Computed values

Hf3C2O (C2/m, #12) / MACE-MPA-0 (machine-learned potential) / volume per atom 12.3 Å³/atom
half-Heusler LiZnAs (F-43m, #216) / DFT-HSE06 / volume per atom 17.4 Å³/atom
Mg3CuAl3Ge2 (P-62m, #189) / PET-OMat-S (machine-learned potential) / volume per atom 17.7 Å³/atom
NbMoCr2C2 (P4mm, #99) / DFT-r2SCAN / volume per atom 11.2 Å³/atom
antiperovskite Na3TeH / PBEsol+D3(BJ) / volume per atom 19.5 Å³/atom
Pt6CoAl2 (Fmmm, #69) / EAM (force field) / volume per atom 14.6 Å³/atom
LiBaSb (P4/nmm, #129) / SevenNet-0 (machine-learned potential) / volume per atom 31.1 Å³/atom [observed: LiBaSb (P63/mmc): volume = 31.22 Å³/atom (293 K, diffraction)]
Cu2HfSe2Te (C2/m, #12) / PET-OMat-S (machine-learned potential) / volume per atom 23.5 Å³/atom